Simulation summary

- AlInPAs (P3m1): r²SCAN+rVV10 calculated band gap 1.72 eV
- rock-salt ZrC (Fm-3m), shear strain of +1.12% between the [110] and [001] directions: r2SCAN meta-GGA density of states within about 0.2 eV of the Fermi level 0.133 states/eV per atom, Drude plasma energy (mean over directions) 3.250 eV, resistivity times mean free path, ρλ (mean over directions) 31.72 10⁻¹⁶ Ω m², energy relative to the unstrained cell 0.846 meV/atom, shear stress 1.855 GPa
- CsCl-type AuZn: DFT (PBEsol) density 14.21 g/cm³, mean distance to the nearest neighbour 2.710 Å, lattice constant a 3.130 Å, mean distance from the Zn site to its 8 nearest neighbours 2.710 Å; vs expt.: a = 3.152 Å (CsCl type (B2))
- LaCo2B2 (lanthanum cobalt boride) (I4/mmm), uniaxially strained by +3% along [001]: DFT-LDA density of states within about 0.2 eV of the Fermi level 0.451 states/eV per atom
- NaCl-type LaS: DFT (PBE) (remark: without LO-TO splitting) highest zone-center phonon frequency 251 cm-1
- SrZn2Sb2 (strontium zinc antimonide) (P-3m1), (0001) biaxial strain, ε = +1.5%: DFT (PBE) (remark: doubtful) density of states within about 0.2 eV of the Fermi level 0.057 states/eV per atom
- BN (F-43m), -1% biaxial strain in the (001) plane: DFT-LDA mean electron effective mass 0.38 m_e
- AuIn2 (Fm-3m), at 8 GPa: PET-OMat-S (machine-learned potential) volume 22.2 Å³/atom; vs expt.: AuIn2 (Fm-3m) at ambient pressure: volume = 22.91 Å³/atom (diffraction)
- wurtzite AlN (P63mc), +3% strain along the [1-100] axis, no transverse cell relaxation: DFT (PBEsol) hole mass (harmonic mean over directions) 0.656 m_e, energy relative to the unstrained cell 10.70 meV/atom, uniaxial stress, positive in tension 10.94 GPa
- O3-NaRhO2 (R-3m): DFT (PBE) mean electron effective mass 0.87 m_e
- NbTi3CN3 (P4mm): SevenNet-l3i5 (machine-learned potential) shear modulus (Hill average) 147.7 GPa, Young's modulus (Hill average) 379.5 GPa, elastic constant C11 468.5 GPa, elastic constant C12 228.6 GPa, elastic constant C13 168.7 GPa, elastic constant C33 579.7 GPa
- CuAu-I Al0.5Ga0.5As: PBE+D3(BJ) volume 23.0 Å³/atom
- Hf2TiC2N (P3m1): DFT (PBEsol) density of states within about 0.2 eV of the Fermi level 0.212 states/eV per atom, shear modulus (Hill average) 195.6 GPa, Young's modulus (Hill average) 468.9 GPa, elastic constant C11 515.5 GPa, elastic constant C12 129.8 GPa, elastic constant C13 133.4 GPa
- CaF2 (Fm-3m): DFT-LDA mean electron effective mass 0.55 m_e
- B1 ZnSe: PET-OMAD-S (machine-learned potential) bulk modulus 77 GPa; vs expt.: ZnSe (F-43m): bulk modulus = 64.57 GPa
- ordered AlAs0.5Sb0.5 (P-4m2), at 3 GPa: RPBE mean electron effective mass 0.18 m_e